With MACE-MPA-0 (machine-learned potential), we obtain for orthorhombic ZrSnTe4 (No. 74) a volume of 34.8 Å³ per atom.
With SevenNet-0 (machine-learned potential), we obtain for BaSr2Mg3O6 (C2) a volume of 16.4 Å³ per atom.
Calculations on orthorhombic Al6SO2Se6 (No. 44) with hybrid DFT (HSE06) yield a volume of 23.8 Å³ per atom.
With EAM (force field), we obtain for Co3Cu5 (Fmmm) a volume of 11.5 Å³ per atom.
Calculations on triclinic Mo2RuTe4 (No. 2) with DFT (PBEsol) yield a volume of 24.4 Å³ per atom.
Calculations on tetragonal Ca4Mg5Sc (No. 123) with DFT (PBEsol) yield a volume of 28.5 Å³ per atom.
With MACE-MPA-0 (machine-learned potential), we obtain for monoclinic V5Cr6MoGe4 (No. 5) a volume of 12.9 Å³ per atom.
With PET-MAD-S 1.6 (machine-learned potential), we obtain for In3Al2P5 (C2/m) a volume of 18.8 Å³ per atom.
Calculations on trigonal Mg2LaAs2 (No. 164) with DFT (PBEsol) yield a volume of 23.6 Å³ per atom.
With MACE-MPA-0 (machine-learned potential), we obtain for rhombohedral K4ZnP2 (No. 166) a volume of 34.2 Å³ per atom. When it is measured, the volume is 34.53 Å³/atom (diffraction).
Calculations on monoclinic Zn6S5Se (No. 5) with hybrid DFT (HSE06) yield a volume of 20.5 Å³ per atom.
With DFT (PBEsol), we obtain for Ti2VSi2 (P4/mbm) a volume of 14.2 Å³ per atom.
With PET-MAD-S 1.6 (machine-learned potential), we obtain for NaLiCaMgBr6 (R3) a volume of 27.6 Å³ per atom.
With EAM (force field), we obtain for triclinic Co4CuPt3Ni6 (No. 1) a volume of 11.5 Å³ per atom.
With MACE-MPA-0 (machine-learned potential), we obtain for tetragonal HfTa2Al2 (No. 127) a volume of 17.6 Å³ per atom.
With EAM (force field), we obtain for orthorhombic Ti6MoCo5 (No. 71) a volume of 14.7 Å³ per atom.
Calculations on tetragonal CaMgBi (No. 139) with DFT (r2SCAN) yield a volume of 28.2 Å³ per atom.
Calculations on tetragonal ZrTi2C3 (No. 139) with DFT (PBEsol) yield a volume of 10.9 Å³ per atom.
With DFT (r2SCAN), we obtain for tetragonal Ni4Ag5 (No. 139) a volume of 14.4 Å³ per atom.
With DFT (r2SCAN), we obtain for tetragonal Rh4NiPdZn6 (No. 139) a volume of 13.2 Å³ per atom.
Calculations on tetragonal ScLiSe2 (No. 113) with hybrid DFT (HSE06) yield a volume of 21.0 Å³ per atom.
With r2SCAN+SOC, we obtain for orthorhombic RhPd2Pt6 (No. 71) a volume of 15.0 Å³ per atom.
Calculations on tetragonal WPd6In (No. 123) with r2SCAN-L yield a volume of 15.7 Å³ per atom.
With PET-OMAD-S (machine-learned potential), we obtain for Ta2NbP (Cmcm) a volume of 16.1 Å³ per atom.
Calculations on orthorhombic Ag2In3Bi (No. 42) with SevenNet-l3i5 (machine-learned potential) yield a volume of 24.8 Å³ per atom.
Calculations on orthorhombic ordered Cd0.25Hg0.75S0.25Te0.75 (No. 25) with Stillinger-Weber (force field) yield a volume of 31.3 Å³ per atom.
Calculations on tetragonal ordered UMo0.5W0.5N4 (No. 139) with DFT (r2SCAN) yield a volume of 10.9 Å³ per atom.
With PET-OMAD-S (machine-learned potential), we obtain for monoclinic Lu3In3Te5Se (No. 8) a volume of 30.1 Å³ per atom.
Calculations on tetragonal Mn5CoNi4 (No. 83) with DFT (PBEsol) yield a volume of 11.7 Å³ per atom.
Calculations on orthorhombic CaSn2S5 (No. 59) with rVV10 yield a volume of 27.3 Å³ per atom.
Calculations on Hf3ZrIr4Sb4 (P-42m) with hybrid DFT (HSE06) yield a volume of 21.2 Å³ per atom.
With hybrid DFT (HSE06), we obtain for orthorhombic MgInBr3 (No. 62) a volume of 30.5 Å³ per atom. Experiment gives MgInBr3 (Pnma) a volume of 28.69 Å³/atom (diffraction).